Simulation summary

In the lab, WS2 (P63/mmc) shows a band gap of 1.35 eV (indirect).
Q: What does HSE06@PBE give for 2H-tungsten disulfide (P6_3/mmc, No. 194)?
A: The calculated energy gap is 1.47 eV.

Q: What does DFT-HSE06 give for SrCaTiSnO6 (Pmmm)?
A: The calculated energy gap is 4.42 eV.

Q: What does DFT-HSE06 give for the (010) surface of Sc2InGaN4 (P21/m) (7.9 Å film)?
A: The calculated energy gap is 1.62 eV.

Q: What does DFT-PBE give for In3GaP3As (Cm, No. 8)?
A: The calculated energy gap is 0.17 eV.

In experiments on Cu0.75Ni0.25 (alloy, Fm-3m), the band gap is 0 eV (metallic, no gap).
Q: What does DFT-PBEsol give for NiCu3 (Pmmm, No. 47)?
A: The calculated energy gap is 0.00 eV.

Experimentally, ZnSe (F-43m) has a band gap of 2.8 eV (cubic).
Q: What does PBE0@PBE give for zinc selenide?
A: The calculated energy gap is 3.10 eV.

Task: estimate the DFT-HSE06 result for the Li2AgCl3(010) surface (Immm, No. 71) (7.9 Å film).
Answer: calculated energy gap 4.61 eV

In experiments on bulk PbS (Fm-3m), the band gap is 0.4 eV (bulk).
Q: What does DFT-PBE give for a (001)-oriented surface of galena (lead sulfide) (18.0 Å film)?
A: The calculated energy gap is 1.15 eV.

Q: What does HSE06@PBE give for SiGe3N4O2 (P1, No. 1)?
A: The calculated energy gap is 4.56 eV.

Task: estimate the PW91 result for the FeB-type hafnium monosilicide(100) surface (Pnma, No. 62) (10.4 Å film).
Answer: calculated energy gap 0.00 eV

Experimentally, MgGeN2 (Pna21) has a band gap of 4.28 eV (film, optical transmittance).
Q: What does PBE0@PBE give for the magnesium germanium nitride(11-20) surface (P3m1, No. 156) (12.8 Å film)?
A: The calculated energy gap is 2.63 eV.

When bulk SiO2 (α-quartz, P3121) is measured, the band gap is 8.9 eV.
Q: What does PW91 give for the silica(010) surface (Pna2_1, No. 33) (7.1 Å film)?
A: The calculated energy gap is 3.56 eV.

When InS (Pnnm) is measured, the band gap is 1.9 eV (orthorhombic).
Q: What does DFT-PBEsol give for indium monosulfide (Pnnm, No. 58)?
A: The calculated energy gap is 1.40 eV.

Task: estimate the DFT-PBEsol result for the PbSn2SSe2(10-10) surface (P-3m1, No. 164) (7.3 Å film).
Answer: calculated energy gap 0.44 eV

Task: estimate the PBE0 result for the Pb5SSe2Te2(11-20) surface (R3m, No. 160) (6.6 Å film).
Answer: calculated energy gap 1.58 eV

Task: estimate the DFT-HSE06 result for the (100) surface of Al5P2As3 (I-4m2) (7.9 Å film).
Answer: calculated energy gap 1.90 eV